DFT results

* tungsten trisulfide [P4/nmm, tetragonal]: HLE17 calculated electronic band gap 0.00 eV
* ordered In0.2Ga0.8P0.6As0.4 [I-4m2, tetragonal]: B1WC calculated E_g^dir 1.643 eV
* potassium nitrate [R3m, rhombohedral]: SCAN volume 14.8 Å³/atom [measured: volume = 15.04 Å³/atom (123 K, diffraction)]
* CaLaSi4 [P-3m1, trigonal], on the lattice of SrCaSi4: WC near-Fermi-level density of states (DOS, window half-width ≈ 0.2 eV) 0.363 states/eV per atom